hybrid DFT (HSE06) predicts that Cs₂TlBiCl₆ (space group Fm3̄m, #225) has a calculated band-gap energy of 2.89 eV.
HSEsol gives BaCaAl₄Se₄Te₄ (space group C222, #21) (+1.5% [010] uniaxial strain, lateral dimensions fixed) a calculated band-gap energy of 2.82 eV.
CAM-B3LYP gives Cu2ZnSiS4 (space group Pc) a calculated band-gap energy of 6.05 eV. Experimentally, Cu2ZnSiS4 (β) has an optical gap of 3.2 eV (powder, approximate, absorption edge of α/β mixture, diffuse reflectance).
DD-RSH-CAM predicts that wolframite-type gallium orthotantalate (biaxial ε∥ = +2%, (010) plane) has a calculated band-gap energy of 6.19 eV. When unstrained GaTaO4 (P2/c) is measured, the band gap is 4.61 eV (powder, diffuse reflectance).
PBEsol+D3(BJ) predicts that C₂ClNO (space group P1̄, #2) (1.5 GPa) has a calculated band-gap energy of 2.58 eV.
DFT (r2SCAN) predicts that Sn₇Se₅Te₂ (space group R3̄m, #166) (under +3.38% shear between [0001] and [11̄00]) has a calculated band-gap energy of 0.00 eV.
DFT (PBEsol) gives sodium fluorotitanate (space group P3̄1m, #162) (lattice parameters set to Ag₂TiF₆ values) a calculated band-gap energy of 4.88 eV.
DFT (r2SCAN) predicts that V₂FeCo₃ (space group C2, #5) (biaxial ε∥ = +1.5%, (001) plane) (remark: doubtful) has a calculated band-gap energy of 0.00 eV.
hybrid DFT (HSE06) predicts that CsLiZnF₆ (space group P3̄1c, #163) has a calculated band-gap energy of 0.00 eV.
TM gives Nb₄Re (space group I4/m, #87) a calculated band-gap energy of 0.00 eV.
hybrid DFT (HSE06) predicts that Au₃TaS₃Te (space group R3m, #160) has a calculated band-gap energy of 1.45 eV.
DFT (PBEsol) predicts that InAlPAs (space group Pmm2, #25) (1.5 GPa) has a calculated band-gap energy of 1.04 eV.
hybrid DFT (HSE06) gives WTaMoRu₅ (space group Cm, #8) a calculated band-gap energy of 0.00 eV.
OFR2 gives hafnium germanate (space group I4̄m2, #119) (lattice parameters set to TiGeO₄ values) a calculated band-gap energy of 3.91 eV.
TASK predicts that NiAs-type BaO (space group P63/mmc) (-0.8% biaxial strain in the (11-20) plane) has a calculated band-gap energy of 3.93 eV. Experimentally, unstrained BaO (rocksalt, Fm-3m) has a band gap of 4.0 eV.
r2SCAN+D3(BJ) predicts that CHI₃ (space group P6₃, #173) (3 GPa) has a calculated band-gap energy of 1.88 eV.
DFT (PBEsol) gives Cs2NiBi2 (space group Cmcm) (remark: doubtful: the gap is so narrow that the bands may be crossed or inverted) a calculated band-gap energy of 0.07 eV.
optB88-vdW predicts that Ta₂Ir₅Co (space group Amm2, #38) has a calculated band-gap energy of 0.00 eV.
r2SCAN0 predicts that AsS2 (space group C2) has a calculated band-gap energy of 3.50 eV.
mBEEF predicts that Ag₄Hg₂SiGeSe₄Te₄ (space group C2, #5) has a calculated band-gap energy of 0.42 eV.
DFT (LDA) predicts that MgNi2 (space group Pnma) has a calculated band-gap energy of 0.00 eV.
hybrid DFT (HSE06) predicts that Cs₄Ca₄AsPSb₂ (space group Aem2, #39) has a calculated band-gap energy of 2.22 eV.
DFT (PBEsol) predicts that TiCoPtAl (space group Pmma, #51) (uniaxial [010] strain of +1.5%) has a calculated band-gap energy of 0.00 eV.
HISS predicts that CuGa2Te4 (space group Ama2) has a calculated band-gap energy of 0.00 eV.